Formula  Space group  Case  measured  Functional  Result
AlGeTe  R-3m  -  -  r2SCAN+rVV10  V/N 28.1 A^3/atom
MgLi2Br4  Cmmm  -  -  HSE06  theoretical VBM–CBM gap 5.84 eV
(123) AuTc5Zr6 surface  Immm  -  -  r2SCAN  work function φ 4.20 eV
Mg2In2Te5  C2  -  -  r2SCAN+rVV10  V/N 34.9 A^3/atom
(010) Sr2P2S6 surface  P2_1/c  -  -  r2SCAN  surface energy γ 0.38 J/m²
VCuO3  C2/c  -  -  HSE06  theoretical VBM–CBM gap 1.90 eV
SiSe  Cmc2_1  -  -  r2SCAN  ε_elec from r2SCAN 7.29
PrRbTe4  P4/nbm  -  -  r2SCAN  G-modulus 16 GPa; Young modulus 40 GPa
CuNi3O6  Cmmm  -  -  r2SCANh  net magnetization 0.10 Bohr magnetons per atom
G-phase Co16Hf6Ge7  -  -  -  r2SCAN  G-modulus 108 GPa; Young modulus 271 GPa
scheelite-type MoSrO4  -  -  density = 4.662 g/cm³ (298 K)  r2SCAN  density 4.68 g/cm³; energy relative to competing phases -254 meV per atom; cohesion energy 5.89 eV/atom
L21 Ni2MgSb  -  -  volume = 13.84 Å³/atom (diffraction)  r2SCAN+rVV10  V/N 14.1 A^3/atom
Li4Fe(P3O9)2·4H2O  P-1  -  -  Boltzmann equation in r2SCAN+U  relative contribution of phonon coherences to the lattice thermal conductivity at 300 K (BTE, r2SCAN+U) 30.47 %; mean fractional phonon linewidth ⟨Γ/ω⟩ at T = 300 K from r²SCAN+U 4.9 %
YCu3Cr4O12  Im-3  element: O, hole: whole  -  r2SCAN+U, with a whole hole  absorption cross section at the first peak of the O K edge (r2SCAN+U) 0.27 Mb
Ga2Te5  I4/m  -  -  r2SCAN+rVV10  bulk modulus B_0 24 GPa
NiPrP  P6_3/mmc  -  -  phonons alone in r2SCAN, at 300 K  electron MFP at 300 K from r²SCAN 3.6 nm